Computed values

- A15 Nb3Si, +1% (001) biaxial strain: mBEEF atomic volume 16.4 Å^3/atom [experimental value: unstrained Nb3Si (Pm-3m): volume = 18.79 Å³/atom (diffraction)]
- triclinic ZnFeP2O7 (P1, no. 1): DFT-r2SCAN total magnetic moment per atom 0.36 μB per atom
- tetragonal CaZnO2 (P-4m2, no. 115): PET-MAD-S 1.6 (machine-learned potential) atomic volume 13.0 Å^3/atom
- orthorhombic CuAl5 (Pmmm, no. 47): DFT-PBEsol (remark: without LO-TO splitting) ω_max(Γ) 333 cm-1